Simulation summary

Calculations on Mo4CrMn3 (space group P4/mmm, No. 123) with GGA-PBEsol yield a density of states N(E) averaged over approximately EF ± 0.2 eV of 1.284 states/eV per atom and a largest on-site spin moment of 0.000 Bohr magnetons.
Calculations on MgAg4As2 (space group R-3m, No. 166) with GGA-PBEsol yield a formation energy of -0.07 eV atom⁻¹.
With r²SCAN, we obtain for Sn2Te3 (space group P1) (+0.5% biaxial strain in the (001) plane) a theoretical smallest valence-to-conduction band gap at the same k-point of 0.781 eV.
With r²SCAN, we obtain for Al5PtPd2 (space group I4/mmm, No. 139) (at the lattice parameters of Al5PtNi2) a bulk modulus of 234 GPa.
Calculations on MgB2O4 (space group I4/m) with r²SCAN yield an electron effective mass of 0.62 m_e.
Calculations on YSc2Ga2N5 (space group R3m, No. 160) with GGA-PBEsol yield an electron effective mass of 0.28 m_e.
Calculations on CsMnFeCl6 (space group P312) with r²SCAN (remark: not the ground state; doubtful: it includes the strain energy of another functional's geometry) yield a formation energy of -1.53 eV atom⁻¹.
With MACE-MPA-0 (machine-learned potential), we obtain for TaW2Ti4Nb2 (space group C2/m, No. 12) a G_VRH of 40.87 GPa, a modulus of elasticity (Hill average) of 112.0 GPa, a ν_VRH of 0.370, a longitudinal acoustic velocity (polycrystalline average) of 4.452 km s⁻¹, a shear sound speed (polycrystalline) of 2.025 km s⁻¹ and a Debye temperature from elastic constants of 263.6 K.
With BLYP, we obtain for AgBGe4N4 (space group P-43m) a theoretical smallest valence-to-conduction band gap at the same k-point of 2.021 eV.
With optB86b-vdW+U, we obtain for CrCl3 (space group Pm-3m, No. 221) a net spin moment of 0.74 Bohr magnetons per atom. In experiments on CrCl3 (R-3), the saturation moment per atom is 0.72 μB (in a saturating field, magnetometry).
With LDA+SOC, we obtain for B8 AlAs (under uniaxial strain of -2% in the [0001] direction) a density of states N(E) averaged over approximately EF ± 0.2 eV of 0.161 states/eV per atom and a mean magnitude of the group velocity on the Fermi surface of 7.496 10⁵ m/s.
With DFT-LDA, we obtain for Cs2ScI5 (space group P4/mmm, No. 123) (remark: doubtful) a directional harmonic mean hole mass ⟨1/mh*⟩⁻¹ of 0.921 m_e.
Calculations on NbRu2Cu3Al2 (space group P3m1, No. 156) with DFT-LDA yield a density of states N(E) averaged over approximately EF ± 0.2 eV of 0.431 states/eV per atom.
With GGA-PBEsol, we obtain for MgCdY6Al4 (space group P4/mmm, No. 123) a bulk modulus of 62 GPa.
Calculations on Nb3Ru4In (space group R-3m, No. 166) (-1.5% (0001) biaxial strain) with HSE12s yield a theoretical band gap Eg of 0.00 eV.
Calculations on SbNS2Cl6 (space group Immm, No. 71) (at 8 GPa) with rev-vdW-DF2 yield an average volume per atom of 20.0 A^3/atom. In experiments on SbNS2Cl6 (Immm) at ambient pressure, the volume is 26.22 Å³/atom (diffraction).
With r²SCAN, we obtain for LiAgPb2S3 (space group Cm, No. 8) (at the lattice parameters of NaLiPb2S3) a directional harmonic mean hole mass ⟨1/mh*⟩⁻¹ of 0.855 m_e, a G_VRH of 14.01 GPa, a modulus of elasticity (Hill average) of 34.64 GPa, a ν_VRH of 0.236 and a longitudinal acoustic velocity (polycrystalline average) of 2.671 km s⁻¹.
With PET-OMat-S (machine-learned potential), we obtain for W2Ru5Pt (space group Amm2) a lowest q = 0 optical phonon frequency ν_opt (minus sign if imaginary) of 96.33 cm⁻¹.
With HSE, we obtain for Ga4Al3NAs6 (space group R3m, No. 160) a theoretical band gap Eg of 0.41 eV.
Calculations on La2Sn2Ge (space group Cmcm, No. 63) with MACE-MPA-0 (machine-learned potential) (remark: without LO-TO splitting) yield a maximum zone-center phonon frequency (no LO-TO splitting) of 158 cm⁻¹.
With r²SCAN, we obtain for Ca2FeO3Cl (space group P4/nmm, No. 129) (+2% (001) biaxial strain) an average volume per atom of 14.7 A^3/atom. Measurements on unstrained Ca2FeO3Cl (P4/nmm) find a volume of 14.44 Å³/atom (diffraction).
With DFT-LDA, we obtain for AgInTe2 (space group P3m1) a lowest q = 0 optical phonon frequency ν_opt (minus sign if imaginary) of 23.29 cm⁻¹.
Calculations on MgZnGa4O8 (space group Amm2, No. 38) with GGA-PBEsol yield an electron effective mass of 0.23 m_e.
With DFT-LDA, we obtain for MnV5Cr2 (space group I4/mmm, No. 139) (at the lattice parameters of TiV5Cr2) a net spin moment of 0.00 Bohr magnetons per atom.